trigonal HfTiS₃Se (P3m1), neutral S vacancy (site 2 of 3), supercell of 24 atoms | PBE (remark: doubtful) | net spin magnetic moment per cell: 0.183 Bohr magnetons | largest local spin magnetic moment μ_spin: 0.061 Bohr magnetons
monoclinic calcium bromide chloride (P2/m) | MS2 (remark: doubtful: it includes the strain energy of another functional's geometry) | formation enthalpy: -2.40 eV per atom
trigonal Pd₅Ni(101̄0) slab (P3̄m1), film thickness 4.8 Å | WC | workfunction: 5.14 eV
In3AsSb2 (P-3m1), (11-20) surface, 8.2 Å film | SevenNet-0 (machine-learned potential) | surface energy per unit area: 0.24 J m-2
CdO (Fm-3m), (001) surface, 4.8 Å film | PBE (remark: doubtful) | workfunction: 5.00 eV
cubic magnesium monoxide(0 0 1) slab (Fm3̄m), film thickness 4.3 Å | PBE+D4 | electron affinity (EA): 1.83 eV [observed: MgO (Fm-3m): electron affinity 0.85 eV]
zinc germanium diarsenide, (110) surface slab, ~8 Å thick, outermost As replaced by Bi | LAK | electron affinity (EA): 4.15 eV
PdZnAl (F-43m), (110) surface, 8.3 Å film | PBEsol | mean nearest-neighbour (NN) spacing: 2.488 angstrom | distance between the top and bottom atomic planes of the slab: 7.212 angstrom | smallest interatomic separation: 2.407 angstrom
orthorhombic ordered Ta₀.₅Nb₀.₅P(1 0 0) slab (Imm2), film thickness 10.0 Å | PBE | electronic density of states near the Fermi level (within about 0.2 eV): 0.513 states/eV per atom
3R-tungsten(IV) sulfide (R3m), freestanding sheet, 2 layers thick | vdW-DF | ionization energy: 5.48 eV [observed: WS2 (R3m): ionisation energy 5.74 eV (film, 1 layer)]
orthorhombic Al₆P₂AsSb₃ (Pmm2), neutral Al on the P site (site 2 of 2), 24-atom cell, chemical potentials of the pure elements | PBE (remark: doubtful: it includes the strain energy of another functional's geometry) | defect formation energy: 3.53 eV
monoclinic MoRuNi (C2/m) | r²SCAN+rVV10 | electronic density of states near the Fermi level (within about 0.2 eV): 1.004 states/eV per atom
trigonal AlIn₂Ga₃As₆ (P31m) | PET-MAD-S 1.6 (machine-learned potential) | average volume per atom: 24.7 Å^3/atom
tetragonal PtCuAl₄ (P4/mmm), neutral Pt on the Cu site, 24-atom cell, chemical potentials of the pure elements | MACE-MPA-0 (machine-learned potential) | defect formation energy: -2.05 eV
monoclinic RuCoIrNiSi₈ (P2/m) | PET-OMat-S (machine-learned potential) | bulk modulus K: 160 GPa
cubic CsRbPtCl₆(1 1 0) slab (F4̄3m), film thickness 7.4 Å | PBE | mean nearest-neighbour (NN) spacing: 2.597 angstrom | distance between the top and bottom atomic planes of the slab: 6.680 angstrom | smallest interatomic separation: 2.339 angstrom
orthorhombic VWSi₄(1 0 0) slab (Cmmm), film thickness 11.2 Å | PBEsol | workfunction: 4.24 eV
orthorhombic SrPbHfTiO₆ (Pmmm) | PBE | theoretical band gap: 2.29 eV
2H-carborundum(112̄0) slab, hydrogen-terminated film, 9.2 Å thick | PBEsol | z_max − z_min of the non-H nuclei in the slab: 7.661 angstrom | minimum interatomic distance excluding H atoms: 1.871 angstrom
Ge2SiN4 (Cc), neutral N vacancy (site 2 of 4), 28-atom cell, from the pure elements | SevenNet-l3i5 (machine-learned potential) | defect formation energy: 2.49 eV
CdZn2O3 (Cmc21) | LDA (remark: doubtful: the gap is so narrow that the bands may be crossed or inverted) | theoretical band gap: 0.12 eV
hexagonal HfWN₂(112̄0) slab (P6̄m2), film thickness 5.8 Å | revPBE | electronic density of states near the Fermi level (within about 0.2 eV): 0.645 states/eV per atom
Ta2VC3 (Immm), (001) surface, 9.3 Å film | PBE | mean nearest-neighbour (NN) spacing: 2.115 angstrom | distance between the top and bottom atomic planes of the slab: 7.705 angstrom | smallest interatomic separation: 2.071 angstrom
monoclinic NbSn₂S₄Se₂ (Cm), freestanding sheet, 2 layers thick | r²SCAN (remark: doubtful) | workfunction: 5.65 eV